Computed values

r2SCAN+rVV10 predicts that SnGeSeS (Pm) has an average volume per atom of 24.2 A^3/atom.

DFT (LDA) predicts that Ir4Pd3Au3 (Pmmm) (1 + 1 superlattice) has a D(E) averaged from about 0.4 eV below to about 0.4 eV above E$_F$ of 1.282 states/eV per atom.

SCAN predicts that VWGe2Si2 (Cmmm) (remark: doubtful: it includes the strain energy of another functional's geometry) has an enthalpy of formation of -0.18 eV atom⁻¹.

DFT-PBEsol predicts that Ca2TeSe (P4/nmm) (2 + 2 superlattice) has a crystal density of 4.196 g cm⁻³, an avg. NN distance r$_{NN}$ of 2.946 Å, a cell parameter a of 4.321 Å, a length of lattice vector c of 12.16 Å, an average bond length from Te to its 6 closest atoms of 3.092 Å and an average bond length from Se to its 6 closest atoms of 3.010 Å.

PET-MAD-S 1.6 (machine-learned potential) gives HfTiTa2N4 (Pmm2) (2 + 2 superlattice) an enthalpy of formation of -1.63 eV atom⁻¹.

MACE-MPA-0 (machine-learned potential) predicts that FePdNi2 (P4/mmm) has a C44 of 123.5 GPa, a Poisson's ratio (Voigt–Reuss–Hill average) of 0.291, a polycrystalline longitudinal sound velocity of 5.741 km s⁻¹, a polycrystalline shear wave velocity of 3.117 km s⁻¹ and an elastic-constant Debye temperature T$_D$ of 446.3 K.

DFT-PBEsol predicts that CuAu-type GaInP$_2$ has a m$_e$* of 0.06 m_0. Experimentally, GaInP2 (alloy, F-43m) has an electron mass of 0.092 m_e (film, optically detected cyclotron resonance).

MACE-MPA-0 (machine-learned potential) predicts that HfCo$_2$Ge (P4/mmm) has a bulk elastic modulus of 146 GPa.

LAK predicts that MoVS$_2$TeSe (P3m1) (superlattice, 2/2 stacking) (remark: doubtful: it includes the strain energy of another functional's geometry) has an enthalpy of formation of -0.66 eV atom⁻¹.

rev-vdW-DF2 predicts that Mn$_2$S$_2$TeSe (Pm) (superlattice, 1/1 stacking) has an enthalpy of formation of -0.51 eV atom⁻¹.

PW91 gives Ga$_3$AlP$_2$As$_2$ (Cm) a computed E$_g$ of 1.13 eV.

PBE+D3(BJ) predicts that a two-dimensional crystal of ScSbTe$_3$ (bilayer, 180° twist, Te on top of Sb) (remark: doubtful) has a VBM depth below vacuum of 3.41 eV.

PET-OMAD-S (machine-learned potential) predicts that TaNbW2C2N2 (Pmm2) (1 + 1 superlattice) has an average volume per atom of 10.5 A^3/atom.

PET-OMat-S (machine-learned potential) gives Fe2PtNi (P4/mmm) a bulk elastic modulus of 173 GPa.

DFT-PBEsol gives BiScO3 (R3m) a m$_h$* (harmonic average over directions) of 1.633 m_0.

vdW-DF gives a two-dimensional crystal of WSSe (two stacked monolayers, same orientation, selenium over hollow sites) (remark: doubtful) a VBM depth below vacuum of 5.92 eV.

DFT (LDA) predicts that half-Heusler TiPtGe (F$\bar{4}$3m) has a m$_e$* of 0.55 m_0.

DFT-PBE predicts that layered perovskite Li$_2$SrTa$_2$O$_7$ (I4/mmm) has an average volume per atom of 12.2 A^3/atom. In the lab, Li2SrTa2O7 (I4/mmm) shows a volume of 11.83 Å³/atom (diffraction).

DFT-PBEsol gives CoNiAsP (P3m1) (3 + 3 superlattice) (remark: doubtful: it includes the strain energy of another functional's geometry) an enthalpy of formation of -0.41 eV atom⁻¹.

PBE+D3(BJ) gives a two-dimensional crystal of In$_2$Te$_3$ (indium sesquitelluride) (two monolayers in the same orientation, tellurium above indium) a cell parameter a of 4.236 Å, an avg. NN distance r$_{NN}$ of 2.936 Å, a distance between the outermost atomic planes of 16.72 Å and a vertical separation of the two layer centers of 9.743 Å.

PET-OMat-S (machine-learned potential) predicts that Ti$_2$NbVCr$_2$N$_6$ (P3m1) (superlattice, 1/1 stacking) has a modulus of rigidity (Hill average) of 122.3 GPa, a VRH Young's modulus of 316.4 GPa, a highest Γ-point phonon frequency of the simulation cell of 587.8 cm-1, a Poisson's ratio (Voigt–Reuss–Hill average) of 0.293, a polycrystalline longitudinal sound velocity of 8.163 km s⁻¹ and a polycrystalline shear wave velocity of 4.416 km s⁻¹.

DFT-PBE gives Ga2AlInSb4 (Pmm2) (1 + 1 superlattice) a bulk elastic modulus of 43 GPa.

MACE-MPA-0+D3(BJ) (machine-learned potential) predicts that Ge$_2$SnSiO$_8$ (P1) (superlattice, 1/1 stacking) has an enthalpy of formation of -2.03 eV atom⁻¹.

vdW-DF-cx predicts that SnPbSSe (P3m1) (superlattice, 2/2 stacking) (remark: doubtful: it includes the strain energy of another functional's geometry) has an enthalpy of formation of -0.55 eV atom⁻¹.

PET-MAD-S 1.6 (machine-learned potential) predicts that Ti$_4$AlInN$_2$ (P$\bar{3}$m1) (superlattice, 2/2 stacking) has a bulk elastic modulus of 138 GPa.

rev-vdW-DF2 gives Lu$_2$Au$_2$SnGe (P3m1) (superlattice, 1/1 stacking) a D(E) averaged from about 0.4 eV below to about 0.4 eV above E$_F$ of 0.187 states/eV per atom.

PET-MAD-S 1.6+D3(BJ) (machine-learned potential) gives SnGeS$_2$Se$_2$ (P3m1) (superlattice, 2/2 stacking) an average volume per atom of 22.8 A^3/atom.

MS2 gives ZrVSiGe (Pmm2) (remark: doubtful: it includes the strain energy of another functional's geometry) an enthalpy of formation of -0.33 eV atom⁻¹.

GLLB-SC predicts that MgCd$_3$Se$_2$S$_2$ (Cmm2) (superlattice, 1/1 stacking) has a m$_e$* of 0.18 m_0.

PBE+D3(BJ) predicts that a two-dimensional crystal of InSe (indium(II) selenide) (bilayer, 180° twist, Se above a hollow site) has a computed E$_g$ of 1.00 eV.

PBE+D3(BJ) gives a two-dimensional crystal of NbS$_2$ (niobium(IV) sulfide) (bilayer, 180° twist, S above a hollow site) a workfunction of 6.12 eV.

PBE+D3(BJ) gives a two-dimensional crystal of InGaSSe (two monolayers in the same orientation, selenium above indium) a binding energy per unit area between the two layers of 0.292 J m-2.